Computed values

1. KInI2 (Pnma, No. 62): HSE06+D3 computed minimum direct energy gap 1.47 eV, computed band gap with SOC 1.41 eV, density 4.20 g/cm3, E_hull (compound itself excluded from the hull) 62 meV per atom
2. InGa4N5 (I-4, No. 82): HSE06 computed minimum direct energy gap 2.35 eV, density 6.37 g/cm3, E_hull (compound itself excluded from the hull) 46 meV per atom [observed: InGa4N5 (alloy, P63mc): band gap = 2.58 eV (film, 51 nm, band-edge photoluminescence peak)]
3. CuNb2O6 (I222, No. 23): r²SCAN+U computed minimum direct energy gap 2.07 eV
4. SrLa2C6 (P2_1, No. 4): HSE06 computed minimum direct energy gap 1.80 eV
5. Ga3AlAs4 (P3m1, No. 156): HSE06 computed minimum direct energy gap 1.51 eV, computed band gap with SOC 1.39 eV [observed: Ga0.75Al0.25As (alloy, F-43m): band gap = 1.81 eV (film, 300 K, direct, reflectivity)]
6. ZnPtO2 (C2/m, No. 12): HSE06 computed minimum direct energy gap 2.55 eV, computed band gap with SOC 1.24 eV, density 10.73 g/cm3, E_hull (compound itself excluded from the hull) 236 meV per atom
7. CaHf2O5 (P21/c), no spin: HSE06 computed minimum direct energy gap 5.49 eV, density 8.76 g/cm3
8. MgTc(BO3)2 (R-3): r²SCANh computed minimum direct energy gap 3.21 eV, density 4.30 g/cm3, E_hull (compound itself excluded from the hull) 6 meV per atom
9. Na4Zn3V3O12Cl (R3c): HSE06 computed minimum direct energy gap 4.95 eV
10. W(TeO3)3 (P6_3, No. 173): r²SCAN+rVV10 computed minimum direct energy gap 2.68 eV
11. Pb2HfSnO6 (R3, No. 146): HSE06 computed minimum direct energy gap 4.36 eV
12. Tl2AlGe3SiBO12 (I-4): HSE06 computed minimum direct energy gap 5.60 eV
13. Ba6Sn2NBr (P2_1/c, No. 14): HSEsol computed minimum direct energy gap 0.91 eV, density 5.07 g/cm3, E_hull (compound itself excluded from the hull) 9 meV per atom
14. B-Nb2O5 (C2/c): HSE06 computed minimum direct energy gap 4.22 eV [observed: Nb2O5 (orthorhombic, Pbam): band gap = 3.5 eV]
15. Rb6In3As5 (Cmce, No. 64): r²SCAN+rVV10 computed minimum direct energy gap 0.80 eV
16. Al2CrMoO6 (P-3m1, No. 164): r²SCAN+U computed minimum direct energy gap 2.78 eV, computed band gap with SOC 2.74 eV
17. Cu2BeGeSe4 (I-4, No. 82): HSE06 computed minimum direct energy gap 1.44 eV, computed band gap with SOC 1.30 eV
18. BeHfSiO5 (P1, No. 1): HSE06 computed minimum direct energy gap 6.53 eV, computed band gap with SOC 6.39 eV
19. Ge3SiO8 (Immm, No. 71): HSE06 computed minimum direct energy gap 4.47 eV
20. CsTaB2O6 (Pmn2_1, No. 31): HSE06 computed minimum direct energy gap 5.27 eV
21. Ti7Ta4O24 (Pmmm, No. 47): r²SCANh computed minimum direct energy gap 2.94 eV, computed band gap with SOC 2.94 eV, density 6.20 g/cm3, E_hull (compound itself excluded from the hull) 63 meV per atom
22. LiCa3Mg5P5S (P3m1, No. 156): HSE06 computed minimum direct energy gap 1.91 eV, density 2.29 g/cm3, E_hull (compound itself excluded from the hull) 14 meV per atom
23. TaO2F (P3_121, No. 152): HSE06 computed minimum direct energy gap 4.82 eV, computed band gap with SOC 4.56 eV [observed: TaO2F (Pm-3m): optical gap = 4.1 eV (powder, diffuse reflectance)]
24. Cs6RbNaPb8 (Pa-3, No. 205): HSE06 computed minimum direct energy gap 1.31 eV, computed band gap with SOC 1.04 eV